WC predicts that MgSnCl₆ (space group P312) has a volume of 22.8 Å³/atom. HSE06 hybrid DFT predicts that Cs₃NbO₄ (space group Imm2) (+0.75% equibiaxial strain in (001)) has a volume of 27.2 Å³/atom. HSE06 hybrid DFT predicts that W₂Ru₅Pt (space group Amm2) has a volume of 14.0 Å³/atom. r2SCAN meta-GGA predicts that Cs2PoI6 (space group Fm-3m) (+3% biaxial strain in the (110) plane) has a volume of 50.2 Å³/atom. In the lab, unstrained Cs2PoI6 (Fm-3m) shows a volume of 45.52 Å³/atom (diffraction).